Computed values

1. N3Ti2Zr in C2/m, #12, ordered, space group C2/m: PBEsol volume 10.2 Å³ per atom
2. NNb in I4_1md, #109, -2.25% (001) biaxial strain: PBE (remark: doubtful: the gap is so narrow that the bands may be crossed or inverted) calculated smallest direct gap 0.874 eV
3. O6Pb2TiZr in I4mm, #107: PBE volume 14.6 Å³ per atom
4. AuIn3Ni2 in Cmmm, #65, ε_[010] = +2%, uniaxial: PET-OMat-S (machine-learned potential) energy relative to the unstrained cell 2.285 meV/atom, uniaxial stress, positive in tension 1.931 GPa
5. MoPtSe2Te2 in P3m1, #156: r2SCAN+rVV10 calculated band gap 0.00 eV
6. AlB2Ga3N6 in Amm2, #38: LDA (remark: doubtful: it includes the strain energy of another functional's geometry) energy of formation -0.81 eV per atom
7. CaH12O6I2 in P321: PBEsol mean electron mass 0.37 electron masses
8. GeN2Zn in P3m1, #156: PBE+D3 lowest optical phonon at the zone centre (negative if imaginary) 115.9 cm⁻¹
9. AuCu2In in F-43m, #216, at 8 GPa: r2SCAN+D3(BJ) density of states within about 0.2 eV of the Fermi level 0.241 states/eV per atom, mean Fermi velocity 13.74 10⁵ m/s
10. 211 MAX phase AlCHf2: MACE-MPA-0 (machine-learned potential) elastic constant C44 97.86 GPa, Poisson's ratio (Hill average) 0.234, longitudinal speed of sound in a polycrystal 5.245 km/s, transverse speed of sound in a polycrystal 3.091 km/s, elastic Debye temperature 399.9 K
11. Al3B6Co20 in Fm-3m, #225: PBE net moment 0.62 μB per atom [lab value: saturation moment per atom 0.462 μB (tau (Cr23C6 type), per Co atom, extrapolated to 0 K and infinite field)]
12. C2Ge2Si3Ta in Pm, #6, ε_[100] = -0.8%, uniaxial: PET-OMat-S (machine-learned potential) volume 14.5 Å³ per atom
13. Cu6SeS5 in P3m1: PBE+D3(BJ) density of states within about 0.4 eV of the Fermi level 0.335 states/eV per atom
14. cubic perovskite AlBiO3 in Pm-3m, #221, at 10 GPa: AM05 mean electron mass 0.19 electron masses
15. C14 Be2Fe in P63/mmc: SCAN net moment 0.70 μB per atom [lab value: saturation moment per atom 0.6467 μB (5 K, magnetization)]
16. MgO6Sn2Zn in R3, #146: SevenNet-l3i5 (machine-learned potential) lowest optical phonon at the zone centre (negative if imaginary) 115.5 cm⁻¹
17. Bi3SbSe6, sheet, εyy = +2%, other strain components zero, y in-plane and ⊥ shortest lattice vector: PBE electron affinity 4.90 eV
18. LaNaO6Zr2 in Pmma, #51, Pmma-type order, 67% pairs of dissimilar atoms: MACE-MPA-0 (machine-learned potential) energy of formation -3.30 eV per atom
19. MoSSe, sheet: r²SCAN ionization potential 5.82 eV
20. AsBrPbSr in Pmm2, #25: PBE+D3(BJ) hole mass (harmonic mean over directions) 0.855 m_e
21. Al6Ru3Ti in Amm2, #38, at 10 GPa: r²SCAN longest distance from Al to its first shell of neighbours 3.042 Å, change in volume -5.098 %
22. Ge2Nb in Pnma, #62: PW91 density of states within about 0.4 eV of the Fermi level 0.555 states/eV per atom
23. GaLa2O6Sc in R-3, #148: MACE-MPA-0 (machine-learned potential) lowest optical phonon at the zone centre (negative if imaginary) 23.05 cm⁻¹
24. HfN2Zr in Pmmn, #59: PET-OMat-S (machine-learned potential) lowest optical phonon at the zone centre (negative if imaginary) 128.9 cm⁻¹